First-principles data

Compound  Space group  System  Theory  Remark  Result  observed
LiGaS2  Pna21  -  revPBE  -  mean atomic volume 21 Å3/atom  volume 19.90 Å³/atom (diffraction)
diiron arsenide  P4/nmm  -  r2SCAN meta-GGA  -  mean atomic volume 14 Å3/atom  volume 13.10 Å³/atom (diffraction)
wolframite nickel tungsten oxide  -  on the r2SCAN+U structure  HLE17  -  calculated smallest direct band-gap energy E_g,dir 2.23 eV  NiWO4 (P2/c): smallest direct gap 3.0 eV (nanostructure, UV-Vis-NIR absorbance)
EuIrGe3  I4mm  -  GGA-PBEsol  -  lattice parameter a 4.385 angstrom; unit-cell parameter c 10.011 angstrom  a = 4.43, c = 10.041 Å (tetragonal BaNiSn3-type, powder XRD)
atokite (Pd3Sn)  -  -  SCAN  -  formation energy from the elements -0.5 eV/atom  -
L10 iron platinum  P4/mmm  -  r2SCAN meta-GGA  -  lattice parameter a 2.740 angstrom; unit-cell parameter c 3.722 angstrom  a = 2.719, c = 3.722 Å (ordered FePt, small tetragonal cell)
Rb4Ge(P2Se6)2  Pca2_1  -  optB88-vdW  -  calculated smallest direct band-gap energy E_g,dir 1.14 eV  -
antifluorite dipotassium monoxide  -  -  HSE06 hybrid DFT  -  calculated smallest direct band-gap energy E_g,dir 3.60 eV  -
cubic sodium chlorate  -  -  BLYP  -  high-frequency relative permittivity 2.32  electronic permittivity 2.26 (square of refractive index, labelled sodium D line)
Tl3AsS4  Pnma  on the r2SCAN+rVV10 structure  G₀W₀@r2SCAN, plus r2SCAN's shift by spin-orbit coupling  -  calculated band gap E_g 2.5 eV  band gap 1.8 eV
marcasite-type FeSe2  Pnnm  -  BLYP  -  formation energy from the elements -0.2 eV/atom  formation enthalpy -108.7 kJ/mol (powder, 298.15 K, assessed thermochemical data)
rhombohedral cesium tribromogermanate  -  -  DFT-LDA  -  lattice parameter a 7.613 angstrom; unit-cell parameter c 9.328 angstrom  a = 7.899, c = 9.998 Å (powder X-ray diffraction)
hafnium tin carbide MAX phase  P6_3/mmc  on the r2SCAN structure  RPA  -  bulk modulus 153 GPa  bulk modulus 169 GPa (211 MAX phase, hexagonal, powder, 300 K, high-pressure energy-dispersive XRD in DAC)
CsInCl3  I4/m  -  vdW-DF3-opt2  -  lattice parameter a 16.870 angstrom; unit-cell parameter c 10.994 angstrom  -
hcp cobalt metal  P6_3/mmc  -  MS2  in its own antiferromagnetic order  magnetic moment 0.0 Bohr magnetons per atom  saturation moment per atom 1.71 μB (hcp)
cubic cobalt diselenide  Pa-3  -  vdW-DF-cx  -  lattice parameter a 5.766 angstrom  a = 5.861 Å (pyrite)